According to r2SCAN, alpha-Ti (ε_biax = -2.4% in the (0001) plane) has a resistivity at 300 K of 42.9 μΩ cm. When unstrained Ti (hcp, P63/mmc) is measured, the resistivity is 43 μΩ cm (273 K).
At the PBEsol level, tetragonal ZrH2 (ε_[100] = -3.6%, uniaxial) (remark: doubtful) shows a resistivity at 300 K of 23.4 μΩ cm.
According to PBEsol, Al (pressurized to 20 GPa) has a resistivity at 300 K of 1.2 μΩ cm. In experiments on Al (fcc, Fm-3m) at ambient pressure, the resistivity is 2.66 μΩ cm (300 K, eddy current conductivity).
At the PBEsol level, AlB2-type MgB2 [P6/mmm] (-2.4% biaxial strain in the (11-20) plane) (remark: doubtful) shows a resistivity at 300 K of 4.8 μΩ cm. Experiment gives unstrained MgB2 (P6/mmm) a resistivity of 9.6 μΩ cm (polycrystal, 300 K).
According to r2SCAN, 3R-CaSi2 (remark: doubtful) has a resistivity at 300 K of 42.7 μΩ cm. Experimentally, it has a resistivity of 33.2 μΩ cm (3-layer polytype, polycrystal, 273 K).
At the PBEsol level, Mo2WTa [No. 225] (remark: doubtful) shows a resistivity at 300 K of 4.7 μΩ cm.
According to PBEsol, CsCl-type AlRh (pressurized to 3 GPa) has a resistivity at 300 K of 4.1 μΩ cm.
According to r2SCAN, body-centered cubic K (ε_[110] = +1%, uniaxial) has a resistivity at 300 K of 3.4 μΩ cm. Experimentally, unstrained K (Im-3m) has a resistivity of 6.15 μΩ cm (DC).
According to PBEsol, anti-CdI2-type Ta2C has a resistivity at 300 K of 14.8 μΩ cm. Experiment gives it a resistivity of 49 μΩ cm (293 K).
At the PBEsol level, Cu2InSb [No. 187] shows a resistivity at 300 K of 7.1 μΩ cm.
According to r2SCAN, InMg3C [No. 221] has a resistivity at 300 K of 10.0 μΩ cm.
According to r2SCAN, MoNbCN [No. 156] has a resistivity at 300 K of 42.5 μΩ cm.
At the r2SCAN level, Ag [Fm-3m] (at 4.5 GPa) shows a resistivity at 300 K of 1.5 μΩ cm. Measurements on Ag (cubic, Fm-3m) at ambient pressure find a resistivity of 1.59 μΩ cm (293 K).
At the r2SCAN level, Al2CuRu [No. 123] shows a resistivity at 300 K of 8.7 μΩ cm.
At the r2SCAN level, AlB2-type YB2 (pressurized to 12 GPa) shows a resistivity at 300 K of 12.5 μΩ cm. As measured, YB2 (P6/mmm) at ambient pressure has a resistivity of 39 μΩ cm (300 K).
According to PBEsol, Zr2TaC2N [No. 156] (in the HfZr2C2N lattice) has a resistivity at 300 K of 39.4 μΩ cm.
According to r2SCAN, L21-AlNi2Ti has a resistivity at 300 K of 45.6 μΩ cm.
According to PBEsol, D022 Al3Hf has a resistivity at 300 K of 9.9 μΩ cm.
At the r2SCAN level, AlCuTi2 [No. 123] shows a resistivity at 300 K of 33.8 μΩ cm.
According to PBEsol, CaF2-type Al2Pt has a resistivity at 300 K of 6.8 μΩ cm.
At the PBEsol level, alpha-Pt2Si (ε_biax = -1% in the (001) plane) shows a resistivity at 300 K of 4.0 μΩ cm. In the lab, Pt2Si (I4/mmm) shows a resistivity of 35.2 μΩ cm (film, 295 K, four-point probe).
According to r2SCAN, Pt (+1.2% shear, axes [110] and [001]) has a resistivity at 300 K of 10.4 μΩ cm. As measured, unstrained Pt (Fm-3m) has a resistivity of 9.8 μΩ cm (293 K, conductivity).
According to PBEsol, Mo (+1.6% (001) biaxial strain, out-of-plane dimension fixed) has a resistivity at 300 K of 6.1 μΩ cm. Measurements on unstrained Mo (Im-3m) find a resistivity of 5 μΩ cm.
According to PBEsol, InCuPd2 [No. 156] has a resistivity at 300 K of 10.7 μΩ cm.
At the r2SCAN level, Zn2Li3 [No. 166] shows a resistivity at 300 K of 14.5 μΩ cm.
According to PBEsol, AlB2-type VB2 [No. 191] (+4.5% shear, axes [0001] and [11-20]) has a resistivity at 300 K of 7.9 μΩ cm. As measured, unstrained VB2 (P6/mmm) has a resistivity of 13 μΩ cm.
According to r2SCAN, sederholmite (NiSe) has a resistivity at 300 K of 31.1 μΩ cm.
At the PBEsol level, γ-VH2 [Fm-3m] (-0.5% biaxial strain in the (001) plane) shows a resistivity at 300 K of 11.9 μΩ cm.
At the PBEsol level, beta-brass (ZnCu) shows a resistivity at 300 K of 4.4 μΩ cm. Experiment gives it a resistivity of 5 μΩ cm.
According to PBEsol, MoSi2-type Ti2Pd [I4/mmm] has a resistivity at 300 K of 15.0 μΩ cm.
According to PBEsol, D022 NbAl3 [I4/mmm] (remark: doubtful) has a resistivity at 300 K of 21.2 μΩ cm.
At the PBEsol level, delta-TiH2 [Fm-3m] (-4.5% biaxial strain in the (001) plane) shows a resistivity at 300 K of 16.4 μΩ cm. Experiment gives unstrained TiH2 (Fm-3m) a resistivity of 71 μΩ cm (polycrystal, 298 K, AC impedance at 10 Hz).